Calculated properties

| Formula | Space group | Case | measured | Functional | Result |
|---|---|---|---|---|---|
| VGaGe | P3112 | - | - | PET-OMat-S (machine-learned potential) | compression modulus 126 GPa |
| monoclinic FeCaOSe | P21 | - | FeCaOSe (Cmc21): ordered moment 3.52 μB (for Fe, 5 K, powder neutron diffraction) | DFT-r2SCAN | maximum spin magnetic moment on a single atom 3.386 μB |
| monoclinic Ba2Ge2AsP3 | C2 | uniaxial strain ε = -1.6% along [001] | - | DFT-HSE06 | calculated lowest direct bandgap 1.510 eV; strain energy Es 1.733 meV per atom; uniaxial normal stress (compression negative) -1.276 GPa |
| orthorhombic Ti4Zr3HfGe4 | Amm2 | -3.6% (010) biaxial strain | - | PET-OMat-S (machine-learned potential) | strain energy Es 45.96 meV per atom; average in-plane stress (σxx + σyy)/2 (tensile > 0) -12.10 GPa |